First-principles data

Hf6ScGaN (F-43m)
functional: r²SCAN
volume: 19.2 Å³ per atom

ZnSr2O3 (P-3m1, no. 164)
functional: GGA-PBEsol
volume: 14.2 Å³ per atom

Ga7N5P2 (I-4m2, no. 119), +1% strain applied along the [001] axis
functional: PET-OMAD-S (machine-learned potential)
volume: 13.5 Å³ per atom

NbRu5Al4 (P4/mmm), at 5 GPa
functional: MS-PBEl
volume: 13.6 Å³ per atom

Zr2Sn3S2Se8 (P3m1)
functional: rev-vdW-DF2
volume: 25.3 Å³ per atom

FeTa5 (Cmmm, no. 65), spin-polarized, FM
functional: r²SCAN
volume: 16.9 Å³ per atom

ordered Cs0.5K0.5CaP (P4mm, no. 99)
functional: r²SCAN
volume: 33.4 Å³ per atom

α-Bi
functional: GGA-PBEsol
volume: 34.4 Å³ per atom
measured: volume 34.99 Å³/atom (4 K, diffraction)

Ag3Al5 (Cm), -1% biaxial strain in the (001) plane
functional: r²SCAN
volume: 16.2 Å³ per atom

Fe2Np (Fd-3m, no. 227)
functional: r2SCAN-L
remark: doubtful
volume: 13.8 Å³ per atom
measured: volume 15.19 Å³/atom (diffraction)

TiCdK2O4 (I-4, no. 82)
functional: LDA
volume: 16.4 Å³ per atom

ordered Al2Sn0.5Si0.5Te (I-4, no. 82)
functional: PET-OMat-S (machine-learned potential)
volume: 29.0 Å³ per atom

Rh2NpGe2 (I4/mmm, no. 139), +3% strain applied along the [001] axis
functional: r²SCAN
volume: 18.2 Å³ per atom

GaNa4Cl5 (C2/m, no. 12), +1% (001) biaxial strain
functional: SevenNet-l3i5 (machine-learned potential)
volume: 24.5 Å³ per atom

LaBaS2Cl (P4/nmm, no. 129)
functional: r²SCAN
volume: 29.4 Å³ per atom

BiO2 (C2/c), +3% biaxial strain in the (100) plane
functional: GGA-PBEsol
volume: 14.7 Å³ per atom
measured: unstrained BiO2 (C2/c): volume 13.98 Å³/atom (diffraction)